According to LAK, YIrCoSi2 (I-4m2) has a V/N of 15.8 A^3/atom.
At the LAK level, MgSc2Sn (P4/mmm) shows a V/N of 22.9 A^3/atom.
At the HSE06 level, In5SnBi2SbTe (P1) shows a V/N of 37.0 A^3/atom.
According to PBEsol, Sr2Ca2Zn2BiAs3 (Cm) has a V/N of 25.7 A^3/atom.
At the BEEF-vdW level, MoPtGe (P2_1/m) shows a V/N of 16.0 A^3/atom.
At the r²SCAN level, Al4P2AsSb (R3m) (external pressure of 2 GPa) shows a V/N of 22.6 A^3/atom.
According to LDA, Mg2Si2PAs3 (C2) has a V/N of 22.2 A^3/atom.
At the HSE06 level, NiSnO3 (nickel stannate) (R-3) (-0.75% uniaxial deformation along [11-20]) shows a V/N of 11.1 A^3/atom.
According to r2SCAN+D3(BJ), NaN3 (sodium azide) (I4/mcm) has a V/N of 12.1 A^3/atom.
When Ti2S (Pnnm) is measured, the volume is 14.72 Å³/atom (diffraction). According to r2SCAN+SOC, Ti2S (P6_3/mmc) has a V/N of 16.1 A^3/atom.
At the PET-OMat-S+D3(BJ) (machine-learned potential) level, Ba3InN3 (P63/m) shows a V/N of 24.2 A^3/atom.
According to PET-OMAD-S (machine-learned potential), ordered HgS0.8Te0.2 (I-4m2) has a V/N of 27.0 A^3/atom.
Experimentally, unstrained GaAs (F-43m) has a volume of 22.59 Å³/atom (diffraction). According to PET-OMat-S (machine-learned potential), GaAs (gallium arsenide) (P4_2/mnm) (+3.6% biaxial strain parallel to (001)) has a V/N of 26.6 A^3/atom.
According to HSE06, TiTaCu (P4/nmm) has a V/N of 15.6 A^3/atom.
According to LAK, NiAs-type aluminum phosphide has a V/N of 15.9 A^3/atom.
At the r²SCAN level, CaMg2Cu3 (P4/mmm) shows a V/N of 17.4 A^3/atom.
In the lab, unstrained TiCo3 (Pm-3m) shows a volume of 11.38 Å³/atom (diffraction). At the r²SCAN level, L12 TiCo3 (-3.6% biaxial strain parallel to (111)) (remark: doubtful) shows a V/N of 10.9 A^3/atom.
According to PBEsol, GaAl2PAs2 (P3m1) (+2.4% biaxial strain in the (0001) plane) has a V/N of 22.8 A^3/atom.
At the HISS level, Cu2CdSnSeTe3 (Cm) shows a V/N of 28.6 A^3/atom.
At the PET-MAD-S 1.6 (machine-learned potential) level, chalcopyrite CuTlTe2 (-1% biaxial strain parallel to (001)) shows a V/N of 31.1 A^3/atom.
Measurements on unstrained Li2O (Fm-3m) find a volume of 8.23 Å³/atom (diffraction). At the rigid-ion Morse (force field) level, Li2O (lithium oxide) (Fm-3m) (+2.4% uniaxial deformation along [110]) shows a V/N of 8.3 A^3/atom.
According to MACE-MPA-0 (machine-learned potential), GaInB3As5 (Cm) has a V/N of 18.2 A^3/atom.
At the PET-OMAD-S+D3(BJ) (machine-learned potential) level, Mo3S2SeTe3 (Cm) (external pressure of 4 GPa) shows a V/N of 18.9 A^3/atom.
According to LDA, In3GaP3As (Pm) has a V/N of 24.0 A^3/atom.
According to LDA, Ag3Zn (I4/mmm) has a V/N of 15.4 A^3/atom.
According to PBEsol, Cs2Pb2I4ClBr (Amm2) has a V/N of 43.2 A^3/atom.
According to LDA, MgHg3Se3Te (Pmm2) has a V/N of 28.6 A^3/atom.
At the r²SCAN level, La4SnS3 (I4/mmm) shows a V/N of 28.3 A^3/atom.
At the PET-OMat-S+D3(BJ) (machine-learned potential) level, KS (Immm) shows a V/N of 31.7 A^3/atom.
According to PBEsol, SrNiCuZn (R3m) has a V/N of 19.4 A^3/atom.
According to PBEsol+D3(BJ), AlBP2 (R3m) (external pressure of 3 GPa) has a V/N of 15.1 A^3/atom.
In the lab, VNi3 (I4/mmm) shows a volume of 11.31 Å³/atom (diffraction). At the MEAM (force field) level, D022 VNi3 (I4/mmm) shows a V/N of 12.0 A^3/atom.